{"formula": "SiGe", "sg": "Pmna", "case": "+1.5% shear strain between [100] and [010]", "xc": "GFN1-xTB (tight binding)", "theoretical band gap E_g [eV]": 0.23, "measured": "Si0.5Ge0.5 (alloy, amorphous): optical gap = 1.43 eV (film, hydrogenated a-Si,Ge:H, about 50 at.% Ge, magnetron sputtered, Tauc plot)"}
{"formula": "fluorite-type CoSi2", "sg": "Fm-3m", "case": "at 6 GPa", "xc": "r²SCAN", "lowest optical-branch frequency at the BZ center (negative for an imaginary mode) [cm^-1]": 359.3}
{"formula": "ZrTaAl₂ intermetallic", "sg": "P4/mmm", "xc": "PET-OMAD-S (machine-learned potential)", "shear modulus (VRH average) [GPa]": 63.44, "E_Hill [GPa]": 164.0, "ν_VRH": 0.292, "isotropic aggregate V_P [km s⁻¹]": 5.282, "v_t (polycrystal) [km s⁻¹]": 2.861, "θ_D^el [K]": 366.3}
{"formula": "As₂S₃ (arsenious sulfide)", "sg": "C2/m", "xc": "r2SCAN+rVV10", "remark": "doubtful", "effective mass of electrons [m_0]": 0.34}
{"formula": "lead germanide (PbGe)", "sg": "F4̄3m", "xc": "PW91", "formation energy per atom [eV per atom]": 0.24}
{"formula": "ilmenite CdSnO3", "sg": "R-3", "xc": "SevenNet-l3i5+D3(BJ) (machine-learned potential)", "formation energy per atom [eV per atom]": -1.51}
{"formula": "tungsten titanium zirconium nitride (WTi₂ZrN₄)", "sg": "P2/m", "xc": "PET-OMat-S (machine-learned potential)", "volume [Å^3/atom]": 10.4}
{"formula": "titanium tin sulfide (TiSnS₄)", "case": "two-dimensional structure, biaxial strain ε_∥ = +1.2%", "xc": "r²SCAN", "theoretical minimum vertical band gap [eV]": 0.996}
{"formula": "PbSe", "case": "sheet", "xc": "GGA-PBEsol", "nearest-neighbor distance averaged over all atoms [Å]": 2.793, "vertical height h between the lowest and highest atoms [Å]": 2.842, "length of lattice vector a [Å]": 4.326, "Pb-site bond length averaged over the 3 nearest neighbours [Å]": 2.971}
{"formula": "SrTiSi2", "sg": "Pmc21", "case": "at 2 GPa", "xc": "GGA-PBEsol", "length of lattice vector a [Å]": 3.648, "lattice parameter b [Å]": 6.510, "unit-cell edge length c [Å]": 7.089, "mass density [g/cm³]": 3.781, "nearest-neighbor distance averaged over all atoms [Å]": 2.599, "min. Si–1NN distance [Å]": 2.400}
{"formula": "TiSi₅C₆", "sg": "P3m1", "case": "ε = +1% along [112̄0], all other strain components zero", "xc": "GGA-PBEsol", "E_strain [meV/atom]": 1.323, "applied uniaxial stress (σ > 0 for tension) [GPa]": 4.245}
{"formula": "MoSeTe", "case": "two-dimensional structure, biaxial strain ε_∥ = +1.5%", "xc": "rSCAN", "remark": "doubtful", "ionization energy [eV]": 5.22}
{"formula": "indium gallium phosphide (InGa₂P₃)", "sg": "P3m1", "case": "using the InGa₂As₃ cell parameters", "xc": "DFT-LDA", "theoretical minimum vertical band gap [eV]": 0.154}
{"formula": "6R-TaS2", "sg": "R3m", "case": "started as R3m (form 2)", "xc": "optB88-vdW", "theoretical band gap E_g [eV]": 0.00}
{"formula": "Sb₂S₃ (diantimony trisulfide)", "sg": "C2/m", "case": "(001) in-plane biaxial strain of +1.5%", "xc": "r2SCAN+D3(BJ)", "remark": "without LO-TO splitting", "highest optical phonon frequency at Γ [cm^-1]": 340}
{"formula": "Cr", "sg": "Fm-3m", "xc": "GGA-PBE", "volume [Å^3/atom]": 11.8, "measured": "volume = 12.46 Å³/atom (diffraction)"}
{"formula": "MgCdZnO3", "sg": "P3m1", "case": "+0.5% biaxial strain in the (0001) plane", "xc": "GGA-PBEsol", "length of lattice vector a [Å]": 3.360, "unit-cell edge length c [Å]": 16.25, "mass density [g/cm³]": 5.228, "nearest-neighbor distance averaged over all atoms [Å]": 2.014, "min. Mg–1NN distance [Å]": 1.966, "longest Mg–X distance (X = first-shell neighbor) [Å]": 2.021}
{"formula": "ZrTiN2O", "sg": "Cm", "case": "-0.8% uniaxial strain along [100]", "xc": "GGA-PBEsol", "E_strain [meV/atom]": 0.386, "applied uniaxial stress (σ > 0 for tension) [GPa]": -1.313}
{"formula": "α-quartz-type GaAsO4", "sg": "P3121", "xc": "SevenNet-0+D3(BJ) (machine-learned potential)", "formation energy per atom [eV per atom]": -1.54, "measured": "formation enthalpy = -240.6 kcal/mol (298 K)"}
{"formula": "grattarolaite (Fe₃PO₇)", "sg": "R3m", "case": "(0001) in-plane biaxial strain of -2.4%", "xc": "LDA+U", "remark": "not the ground state", "magnetic moment per atom [μB/atom]": 1.36}
{"formula": "HfZrGe₂O₈", "sg": "I4̄m2", "xc": "GGA-PBE", "effective mass of electrons [m_0]": 0.49}
{"formula": "Co3Cu4", "sg": "R-3m", "case": "+1% biaxial strain in the (0001) plane", "xc": "GGA-PBEsol", "length of lattice vector a [Å]": 2.492, "unit-cell edge length c [Å]": 43.27, "mass density [g/cm³]": 9.227, "nearest-neighbor distance averaged over all atoms [Å]": 2.492, "min. Co–1NN distance [Å]": 2.492, "longest Co–X distance (X = first-shell neighbor) [Å]": 2.511}
{"formula": "B2 CoAl", "sg": "Pm-3m", "case": "+0.75% uniaxial strain along [001]", "xc": "MEAM (force field)", "remark": "without LO-TO splitting", "highest optical phonon frequency at Γ [cm^-1]": 302}
{"formula": "lanthanum lutetium aluminum oxide (LaLuAl₂O₆)", "sg": "I4̄2m", "case": "(100) in-plane biaxial strain of -2.4%", "xc": "GGA-PBEsol", "remark": "doubtful", "E_strain [meV/atom]": 17.41}